Calculated properties

Within HSEsol, YSc2GaC (P4/mmm) is found to have a calculated electronic band gap of 0.00 eV.

MgBeSn₂As₄ (magnesium beryllium tin arsenide) (I4̄) was studied in r²SCAN+D3(BJ), where its calculated electronic band gap equals 0.96 eV.

A two-dimensional (2D) nanosheet of Ti₂SnPtSe₈ (titanium tin platinum selenide) (C2/m) (2L) was studied in HISS, where its calculated electronic band gap equals 0.90 eV.

The (100) facet of AgCuIn₂Se₄ (silver copper indium selenide) (I4̄2m) (d_slab = 5.9 Å) was studied in HLE16, where its calculated electronic band gap equals 0.78 eV. Measurements on AgCuIn2Se4 (alloy, I-42d) find a band gap of 1.09 eV (film, 300 K, optical transmission).